Calculated properties

[DFT (LDA)] MgSc7 (space group P-6m2), ε_biax = +2.4% in the (0001) plane: density of states within about 0.2 eV of the Fermi energy = 1.892 states/eV per atom, E(ε) − E(0) = 9.286 meV per atom, average in-plane stress (tensile positive) = 2.812 GPa
[DFT (LDA)] MnCoNi2 (space group Pmmm), ε_biax = -0.8% in the (001) plane (remark: not the ground state): density of states within about 0.2 eV of the Fermi energy = 1.682 states/eV per atom, average Fermi velocity = 1.752 10⁵ m/s, spin polarisation in the vicinity of the Fermi level = -0.07 %, largest atomic spin magnetic moment = 1.300 Bohr magnetons
[DFT (r2SCAN)] NbTiCo4 (space group F-43m): density of states within about 0.2 eV of the Fermi energy = 1.091 states/eV per atom, spin polarisation in the vicinity of the Fermi level = 30.75 %, largest atomic spin magnetic moment = 1.448 Bohr magnetons
[PBE+D3(BJ)] WNbS3Se (space group P3m1): density of states within about 0.2 eV of the Fermi energy = 0.454 states/eV per atom
[LDA (VWN)] ReSTe (space group P-6m2), under an applied pressure of 8 GPa: density of states within about 0.2 eV of the Fermi energy = 0.780 states/eV per atom
[DFT-PBE] CrC (space group Fm-3m): density of states within about 0.2 eV of the Fermi energy = 1.108 states/eV per atom, average Fermi velocity = 3.051 10⁵ m/s
[DFT (LDA)] Pt2RuNiSi4 (space group Pm): density of states within about 0.2 eV of the Fermi energy = 0.393 states/eV per atom, largest atomic spin magnetic moment = 0.001 Bohr magnetons
[DFT-PBE] KCo2Se2 (space group I4/mmm), under an applied pressure of 1.5 GPa: density of states within about 0.2 eV of the Fermi energy = 0.781 states/eV per atom, spin polarisation in the vicinity of the Fermi level = 33.82 %, largest atomic spin magnetic moment = 0.888 Bohr magnetons; vs measured: KCo2Se2 (I4/mmm) at ambient pressure: ordered moment = 0.72 μB (single crystal, for Co, SQUID-VSM magnetisation)
[rev-vdW-DF2] tetragonal FeTe (space group P4/nmm): density of states within about 0.2 eV of the Fermi energy = 0.716 states/eV per atom, average Fermi velocity = 2.910 10⁵ m/s, spin polarisation in the vicinity of the Fermi level = 15.09 %, largest atomic spin magnetic moment = 1.957 Bohr magnetons; vs measured: ordered moment = 2.3 μB (for Fe, approximate)
[MS2] NiAs-type TiS, +1% strain along the [0001] axis, no transverse cell relaxation: density of states within about 0.2 eV of the Fermi energy = 0.534 states/eV per atom, average Fermi velocity = 2.716 10⁵ m/s
[DFT (r2SCAN)] PtPdSi2 (space group Pmn21), -4.5% uniaxial strain along [100]: density of states within about 0.2 eV of the Fermi energy = 0.266 states/eV per atom, E(ε) − E(0) = 10.53 meV per atom, uniaxial tensile stress (negative in compression) = -4.888 GPa
[DFT-PBE] AuCuSn2 (space group Pnnm), +2% strain along the [001] axis, no transverse cell relaxation: density of states within about 0.2 eV of the Fermi energy = 0.341 states/eV per atom, E(ε) − E(0) = 2.545 meV per atom, uniaxial tensile stress (negative in compression) = 2.072 GPa
[DFT (r2SCAN)] PtPdNi2Si4 (space group Pm), under uniaxial strain of +2.25% in the [010] direction: density of states within about 0.2 eV of the Fermi energy = 0.215 states/eV per atom
[DFT (LDA)] MoTe2, freestanding sheet, strained +3% along both in-plane axes (remark: doubtful): density of states within about 0.2 eV of the Fermi energy = 0.249 states/eV per atom
[DFT (r2SCAN)] Ni3Cu3Sn2 (space group R-3m), under an applied pressure of 20 GPa: density of states within about 0.2 eV of the Fermi energy = 0.363 states/eV per atom
[DFT-PBEsol] ordered Sr0.5Ca0.5TaO3 (space group I-42m), ε_biax = +1.5% in the (110) plane: density of states within about 0.2 eV of the Fermi energy = 0.266 states/eV per atom, E(ε) − E(0) = 7.877 meV per atom, average in-plane stress (tensile positive) = 6.464 GPa
[DFT-PBE] SnSeTe, freestanding sheet: density of states within about 0.2 eV of the Fermi energy = 0.378 states/eV per atom
[DFT (r2SCAN)] PdIn (space group Pm-3m): density of states within about 0.2 eV of the Fermi energy = 0.318 states/eV per atom, average Fermi velocity = 11.41 10⁵ m/s
[r2SCAN+rVV10] orthorhombic NiSi (space group Pnma): density of states within about 0.2 eV of the Fermi energy = 0.245 states/eV per atom
[DFT (r2SCAN)] TiTaVSi6 (space group P2), +2% biaxial strain in the (100) plane, other dimensions held: density of states within about 0.2 eV of the Fermi energy = 0.298 states/eV per atom, average in-plane stress (tensile positive) = 8.760 GPa
[DFT (r2SCAN)] CsCl-type RuAl, ε_biax = -2.4% in the (001) plane: density of states within about 0.2 eV of the Fermi energy = 0.715 states/eV per atom, average Fermi velocity = 5.999 10⁵ m/s, E(ε) − E(0) = 19.11 meV per atom, average in-plane stress (tensile positive) = -9.710 GPa
[DFT (r2SCAN)] Sr2TiRuO6 (space group P4/mmm): density of states within about 0.2 eV of the Fermi energy = 0.124 states/eV per atom, largest atomic spin magnetic moment = 1.105 Bohr magnetons
[DFT (LDA)] C15 HfCo2 (space group Fd-3m) (remark: doubtful: the average over energy may be far from the value at the Fermi level itself, and can even change the other way): density of states within about 0.2 eV of the Fermi energy = 1.452 states/eV per atom
[rev-vdW-DF2] Zn4ZrP2As2 (space group P4/mmm): density of states within about 0.2 eV of the Fermi energy = 0.177 states/eV per atom